formula  space group  case  functional  result  experiment
Mg4Mn2SiO8  I4/mmm  -  r²SCAN+U  total magnetic moment per atom 0.0 μB per atom  -
alpha-LiGaO2  -  ISPIN = 1  r²SCAN+U+rVV10  E_form -2.3 eV/atom  -
corundum-type V2O3  R-3c  -  DFT (r2SCAN)  calculated VBM–CBM gap 0.0 eV  V2O3 (C2/c): band gap = 0.6 eV (at an unstated temperature)
LuBS3  Pna2_1  -  DFT (r2SCAN)  ρ_calc 5.06 g/cm3; energy above the convex hull of competing phases 71 meV per atom; cohesive energy (E_coh) 5.21 eV/atom  -
GaSe  Fm-3m  -  DFT (PBE)  E_form -0.4 eV/atom  GaSe (phase not stated): formation enthalpy = -38 kcal/mol (298 K)
GaSn2Cl5  I4/mcm  -  hybrid DFT (HSE06)  calculated VBM–CBM gap 3.7 eV  -
Cs3Co2O5  Pm  element: Co  PBEsol+U+V (U and V by linear response)  largest atomic magnetic moment from PBEsol+U+V 2.82 Bohr magnetons  -
tetragonal LaOF  -  -  r²SCAN, under hydrostatic pressure  bulk modulus from hydrostatic compression 114 GPa  -
Rh2CoSn  I4/mmm  -  DFT (r2SCAN)  ρ_calc 10.83 g/cm3; energy above the convex hull of competing phases 15 meV per atom; cohesive energy (E_coh) 4.98 eV/atom; total DOS at the Fermi energy 0.35 per eV per atom  -
Bi3O4Br  P4/mmm  -  hybrid DFT (HSE06)  calculated minimum vertical gap between the valence and conduction bands 2.58 eV  -
Fe2UO6  P-31m  -  DFT (r2SCAN)  volume 11 Å³ per atom  -
Rh2Pt7B  P63/mmc  -  DFT (r2SCAN)  volume 14 Å³ per atom  -
ScAlC  Cmcm  -  DFT (r2SCAN)  ρ_calc 3.27 g/cm3; cohesive energy (E_coh) 5.68 eV/atom; total DOS at the Fermi energy 0.12 per eV per atom  -
CaLu3Ni2Ge6  P6/mmm  -  DFT (r2SCAN)  total magnetic moment per atom 0.0 μB per atom  -
CsRbNi2F6  P4/mmm  -  r²SCAN+U  volume 14 Å³ per atom  -
Bi2Ge7Te10  R-3m  -  r²SCAN+rVV10  volume 28 Å³ per atom  -